Calculated properties

In experiments on bulk AgAlSe2 (I-42d), the band gap is 2.55 eV.
Task: estimate the TPSS result for a (10-10) slab of AgAlSe2 (silver aluminium diselenide) in R-3m (slab thickness = 6.4 Å) (remark: doubtful: the gap is so narrow that the bands may be crossed or inverted).
Answer: calculated smallest direct gap 0.139 eV

Q: What does HSE give for a (001)-oriented Pd4Cu5 surface in Immm (slab thickness = 10.6 Å)?
A: The work function is 4.83 eV.

Task: estimate the MEAM (force field) result for Ti4Co3 in P63/m.
Answer: bulk modulus 153 GPa

Task: estimate the r²SCAN result for a neutral vacant Ca site (next to 2 Ba, 6 Ca and 4 Sr) in Ba3Sr3Ca8 in P-1 (28 atoms per supercell, pure elements as reference).
Answer: defect formation energy 1.10 eV

Task: estimate the r²SCAN+SOC result for Nb8Fe2PdSb4 in C2.
Answer: density of states within about 0.4 eV of the Fermi level 0.711 states/eV per atom

Task: estimate the optB88-vdW result for an Ag substitutional on Pd (11-fold site) in hexagonal Pd2Ge in P-62m (dopant: Ag, 8.33%).
Answer: density of states within about 0.4 eV of the Fermi level 0.198 states/eV per atom

Q: What does r²SCAN give for a (010)-oriented CrIrNi surface in P21/m (slab thickness = 6.2 Å)?
A: The density of states within about 0.2 eV of the Fermi level is 1.127 states/eV per atom.

Task: estimate the HSE result for Zr2AuAl2 in P4/mbm (remark: doubtful: it includes the strain energy of another functional's geometry).
Answer: energy of formation -0.66 eV per atom

Q: What does HISS give for a (001) slab of TlNiO3 (thallium nickelate) in Pnma (slab thickness = 5.2 Å) (remark: doubtful: it includes the strain energy of another functional's geometry)?
A: The surface energy is 0.89 J/m².

Task: estimate the GGA-PBEsol result for a (101)-oriented Cu2SiSe4 surface in I-42m (slab thickness = 18.9 Å).
Answer: surface energy 0.34 J/m²

Q: What does GGA-PBEsol give for a (010)-oriented MgCd2Te3 surface in Cc (slab thickness = 13.7 Å)?
A: The surface energy is 0.31 J/m².

Q: What does HSE give for a (11-20)-oriented ordered Cd0.2Hg0.6Zn0.2Te surface in R3m (slab thickness = 9.1 Å)?
A: The calculated smallest direct gap is 1.629 eV.

Task: estimate the r²SCAN+D3(BJ)-ATM result for a Rh substitutional on Al in chalcopyrite silver thioaluminate in I-42d (1 of 8 replaced) (remark: doubtful: it includes the strain energy of another functional's geometry).
Answer: substitution energy 4.05 eV

Q: What does r²SCAN+SOC give for an Ag substitutional on Au (next to 2 Au and 10 Cu) in Au3Cu13 in Amm2 (1 of 6 replaced)?
A: The density of states within about 0.4 eV of the Fermi level is 0.282 states/eV per atom.

Q: What does optB88-vdW give for a neutral Zn vacancy (site 2 of 3) in Ag6Zn6Sn in C2/m (26-atom cell)?
A: The density of states within about 0.4 eV of the Fermi level is 0.303 states/eV per atom.

Task: estimate the AM05 result for a neutral vacant S site (next to 3 Cd and 1 Hg) in BeCdHgS3 in P3m1 (24-atom supercell).
Answer: calculated widest gap near the Fermi level 1.194 eV and calculated gap between filled and empty levels 1.194 eV

Q: What does r²SCAN+rVV10 give for the (100) surface of CrIr2Rh in Ama2 (8.5 Å film) (remark: doubtful: it includes the strain energy of another functional's geometry)?
A: The surface energy is 2.73 J/m².

Q: What does GGA-PBEsol give for MnFe6Pt2Ni in P4mm (remark: doubtful)?
A: The density of states within about 0.4 eV of the Fermi level is 1.034 states/eV per atom, the spin polarisation near the Fermi level is -22.14 % and the largest spin moment on one atom is 2.862 μB.

Task: estimate the r²SCAN+SOC result for a (110)-oriented BaSnNb2O8 surface in C2/m (slab thickness = 10.0 Å).
Answer: electron affinity 2.52 eV

Task: estimate the r²SCAN+D3(BJ) result for ordered SnS1.5Te0.5 in P3m1.
Answer: lattice constant a 3.758 Å and lattice constant c 12.37 Å

Q: What does GGA-PBEsol give for a Bi substitutional on Pb (site 7 of 9) in Pb5Ge3O11 (PGO) in P3 (1 of 15 replaced)?
A: The substitution energy is 1.47 eV.

Task: estimate the r²SCAN result for a (010)-oriented MgCd5Te6 surface in Cm (slab thickness = 6.9 Å).
Answer: ionization potential 5.66 eV

Task: estimate the vdW-DF3-opt2 result for a Ge substitutional on Hg in zinc-blende mercury(II) sulfide (1 of 16 replaced).
Answer: substitution energy 0.40 eV

Task: estimate the PET-OMat-S (machine-learned potential) result for a (010)-oriented Sr3Al2Ge2 surface in Immm (slab thickness = 7.2 Å).
Answer: surface energy 0.67 J/m²